compound & space group & system & functional & remark & result & expt. \\
\hline
beta-HgS & F-43m & Al substituting for Hg, 1 in 16 & PBEsol & doubtful & substitution energy E$_{sub}$ -1.8 eV & - \\
Cd3HgTe4 & Cm & - & PET-OMat-S (machine-learned potential) & - & formation enthalpy -0.4 eV per atom & - \\
(11$\bar{2}$0)-oriented InGaAlAs$_3$ surface & P3m1 & film thickness 8.2 Å & HSE06 & - & electron affinity χ 3.8 eV & - \\
HfPtS2Te2 & Pm & Cl substituting for S (next to 1 Hf and 2 Pt), 1 in 8 & rev-vdW-DF2 & - & substitution energy E$_{sub}$ -0.5 eV & - \\
α-manganese sulphate & - & neutral vacant Mn site, vs. pure elements, 36 atoms/cell & PBE & - & defect formation enthalpy ΔH$_f$ 2.6 eV & - \\
BeZnS$_2$ & P3m1 & As on the S site (next to 3 Be and 1 Zn), (0001)-oriented, in-plane biaxial strain of -3%, 1 of 18 sites doped & WC & doubtful: it includes the strain energy of another functional's geometry & substitution energy E$_{sub}$ 3.1 eV & - \\
Co (cobalt metal) & - & film with its surfaces parallel to the (0001) planes, t ≈ 10 Å, outermost Co atoms replaced with Ir & PBE & - & density of states within about 0.2 eV of the Fermi energy 1.091 states/eV per atom; spin polarisation of the electronic states near the Fermi level -33.02 %; largest single-site spin moment (m$_{max}$) 1.809 μB & - \\
Cd4ZnSeS4 & Cm & - & Stillinger-Weber (force field) & - & isotropic aggregate V$_S$ 2.673 km s⁻¹; elastic-constant Debye temperature T$_D$ 305.5 K & - \\
(111)-oriented cuprite dicopper oxide surface & - & film thickness 9.9 Å & PBE & - & calculated E$_g$^dir 0.525 eV & bulk Cu2O (Pn-3m): band gap = 2.1 eV (direct) \\
In7AlAs6Sb2 & Pm & neutral As vacancy (site 6 of 6), 32-atom cell & r2SCAN & - & calculated occupied-unoccupied gap 0.000 eV & - \\
Bi$_2$Sb$_2$Se$_3$STe$_2$ & Pm & isolated sheet, 2-layer slab & HSE06+D3(BJ) & doubtful & electron affinity χ 4.6 eV & - \\
MgO (magnesium monoxide) & Fm$\bar{3}$m & (001) slab, film thickness 10.4 Å & r2SCAN & - & electron affinity χ 1.2 eV & MgO (rocksalt, Fm-3m): electron affinity = 0.85 eV (300 K) \\
diamond cubic elemental silicon & - & - & PW91 & - & calculated largest energy gap near the Fermi level 0.633 eV; calculated occupied-unoccupied gap 0.633 eV & band gap = 1.14 eV (diamond, 298 K) \\
ordered Ba$_{1.5}$Sr$_{0.5}$S$_3$ & Imm2 & - & PBEsol+D3(BJ) & - & formation enthalpy -2.0 eV per atom & - \\
NaMgBO$_3$ & C2/c & Ge on the B site, x_Ge = 25% & PBE & - & total magnetization of the cell 1.004 μB; largest single-site spin moment (m$_{max}$) 0.249 μB & - \\
(11$\bar{2}$0)-oriented InBP$_2$ surface & R3m & film thickness 7.4 Å & PBE & - & surface energy per unit area 0.1 J/m² & - \\
SnS$_2$ (stannic sulfide) & I$\bar{4}$2d & (110) slab, film thickness 7.8 Å & WC & - & surface energy per unit area 0.6 J/m² & - \\
D019 YAl3 & P63/mmc & - & PBEsol & - & cell length a 6.224 Å; cell parameter along the c axis 4.579 Å & a = 6.276, c = 4.582 Å (Ni3Sn type, single crystal, X-ray diffraction) \\
InGaNSb & R3m & neutral N vacancy, 28-atom cell & PBEsol & - & largest displacement of a host atom 1.352 Å & - \\
HfTiO4 & P21/c & - & r2SCAN & doubtful: it includes the strain energy of another functional's geometry & formation enthalpy -3.6 eV per atom & HfTiO4 (orthorhombic alpha-PbO2 type, disordered, Pbcn): formation enthalpy = -2034 kJ/mol (powder, 298 K, oxide-melt solution calorimetry with tabulated oxide enthalpies) \\
Y$_2$Al$_3$In$_3$N$_8$ & R$\bar{3}$m & - & PET-OMAD-S+D3(BJ) (machine-learned potential) & doubtful: the cell and its end members may not have kept one structure & alloy formation enthalpy from the R$\bar{3}$m parent compounds YIn$_3$N$_4$ and YAl$_3$N$_4$ 70.88 meV per atom & - \\
W3MoS4Se4 & Pmm2 & neutral Se-on-S antisite (site 1 of 2), 24-atom cell & PBE+D3(BJ) & - & average outward relaxation of the first-neighbor shell around the defect 0.026 Å; largest displacement of a host atom 0.027 Å & - \\
eta-AuSn4 & Ccce & (001) surface, 10.0 Å film & PBEsol & - & WF 4.2 eV & - \\
Sc$_3$In$_3$Ga$_2$BAl$_3$N$_{12}$ & P3 & - & r2SCAN+D3(BJ)-ATM & - & formation enthalpy -1.0 eV per atom & - \\